Computed values

CaLi$_{2}$Nb$_{2}$O$_{7}$ (space group Imm2) by HSE06 -> calculated energy gap 3.8 eV
cubic thorium pyrophosphate by r2SCAN + SOC -> hole-band spin splitting 0.00 meV, VB spin-splitting coefficient α 0.00 eV Å, magnitude of the conduction-band spin splitting 0.00 meV, coefficient α of the linear-in-k spin splitting in the conduction band 0.00 eV Å
Al$_{4}$Ga$_{2}$LaPt (space group P4/mmm) by r2SCAN -> shortest Ga–Ga bond length 2.43 Å, shortest Pt–Al distance 2.55 Å, shortest La–Ga distance 3.27 Å
Ca$_{4}$FeN$_{4}$ (space group Ibca) by r2SCAN -> largest sphere-integrated spin magnetisation 1.49 μB, avg. spin splitting (VBM − 1 eV to VBM) 0.032 eV, average spin splitting within 1 eV above the conduction band minimum 0.047 eV, energy difference E$_{non}$-AM − E$_{AM}$ between the most stable non-altermagnetic and altermagnetic orders -0.2 meV per magnetic atom; vs expt.: ordered moment 1.92 μB (orthorhombic Ibca, for Fe, 1.5 K, neutron powder diffraction)
Rb2CuHCl6 (space group I4/mmm) by r2SCAN+rVV10 -> m*$_{DOS}$ (electrons) 3.9 mₑ, effective density of states at the conduction band edge at 300 K 1.9e+20 per cm³, effective mass (holes) 2.0 mₑ, valence band DOS mass 7.4 mₑ, VB effective density of states at 300 K 5e+20 per cm³, energy offset between the first and second valence bands 0.00 eV
V4W3Al (space group Pmmm) by r2SCAN -> shortest V–W distance 2.61 Å, shortest V–Al distance 2.65 Å
Fe$_{2}$RaS$_{4}$ (space group I4/m) by r2SCAN -> electron effective mass m* 3.40 mₑ
Ba$_{3}$Ca$_{2}$Mg$_{7}$ (space group R$\bar{3}$m) by r2SCAN -> spectral extent of optical hyperbolicity 0.00 eV, mean imaginary dielectric constant ε₂ due to interband transitions at wavelengths of 800 to 2500 nm 37
BaCoH$_{6}$Rb (space group F$\bar{4}$3m) by r2SCAN shifted to the HSE06 gap -> refractive index in the long-wavelength limit 1.78, high-frequency dielectric constant 3.18, refractive index at 589 nm 1.82, Abbe number 34, direct absorption onset at α = 1 μm⁻¹ 4.43 eV, calculated absorption threshold measured from the band-gap energy 0.19 eV
Ga$_{2}$InN$_{3}$ (space group Cmc2$_{1}$) by HSE06 -> calculated direct band gap 2.16 eV, calculated energy gap including spin-orbit interaction 2.16 eV
SbSc$_{6}$Se$_{3}$ (space group P2$_{1}$/m) by r2SCAN -> cell volume per atom 22 A^3/atom
Ag$_{4}$Ba$_{2}$Ge$_{3}$Mg (space group P$\bar{4}$m2) by r2SCAN -> wavelength at the reflectance minimum 440 nm, dip reflectance 40 %
Cs$_{3}$F$_{6}$Np (space group C2/m) by r2SCAN -> Np local moment 3.43 μB
CoIrMn$_{2}$Si$_{2}$Ti$_{2}$ (space group P$\bar{4}$m2) by r2SCAN -> mean Bader basin volume V$_{Bader}$ of Ti 8.5 Å^3, mean Bader basin volume V$_{Bader}$ of Mn 11.5 Å^3, mean Bader basin volume V$_{Bader}$ of Co 13.0 Å^3, mean Bader basin volume V$_{Bader}$ of Ir 19.1 Å^3, mean Bader basin volume V$_{Bader}$ of Si 12.3 Å^3
CuGa$_{2}$Sc$_{2}$ (space group P4/mbm) by r2SCAN -> ⟨q$_{Bader}$⟩(Sc) 1.48 e, ⟨q$_{Bader}$⟩(Cu) -0.74 e, ⟨q$_{Bader}$⟩(Ga) -1.10 e
AuGe$_{2}$S$_{2}$ (space group C2/m) by r2SCAN+rVV10 -> mean Bader basin volume V$_{Bader}$ of Au 22.5 Å^3, mean Bader basin volume V$_{Bader}$ of Ge 14.8 Å^3, mean Bader basin volume V$_{Bader}$ of S 26.5 Å^3